{"formula": "GaAl4P5", "sg": "I-4m2", "case": "+0.5% biaxial strain in the (001) plane", "xc": "GFN1-xTB (tight binding)", "strain energy [meV per atom]": 0.323, "average of the two in-plane principal stresses (tension taken as positive) [GPa]": 0.483}
{"formula": "Al2NiRu", "sg": "No. 4", "xc": "SevenNet-l3i5 (machine-learned potential)", "K_0 [GPa]": 161}
{"formula": "ordered CuGa0.5Al0.5S2", "sg": "No. 82", "case": "ε_biax = +2.25% in the (001) plane, all other strains zero", "xc": "DFT (PBE)", "electron effective mass [m₀]": 0.16}
{"formula": "rhombohedral AlLaO3", "case": "+2.4% uniaxial strain parallel to [1-100]", "lab value": "unstrained AlLaO3 (R-3c): band gap 5.6 eV (single crystal, optical measurement)", "xc": "HSE06@PBE", "calculated minimum direct energy gap [eV]": 5.359}
{"formula": "HfTi2BaO6", "sg": "No. 123", "xc": "r2SCAN meta-GGA", "volume per atom [Å3/atom]": 11.8}
{"formula": "ordered Mg0.2Zn0.8O", "sg": "No. 160", "case": "under biaxial strain of +3% in the (0001) plane", "xc": "DFT (PBE)", "direction-averaged hole mass m_h (harmonic mean) [m₀]": 0.526, "strain energy [meV per atom]": 15.62, "average of the two in-plane principal stresses (tension taken as positive) [GPa]": 6.735}
{"formula": "Hg5S3Te2", "sg": "I-4m2", "xc": "Stillinger-Weber (force field)", "volume per atom [Å3/atom]": 28.2}
{"formula": "MoV2O8", "case": "free-standing 2D crystal, ε = +1% along the shortest lattice translation, zero transverse strain", "xc": "MACE-MPA-0 (machine-learned potential)", "strain energy [meV per atom]": 0.932, "uniaxial membrane stress (negative in compression) [N/m]": 0.966}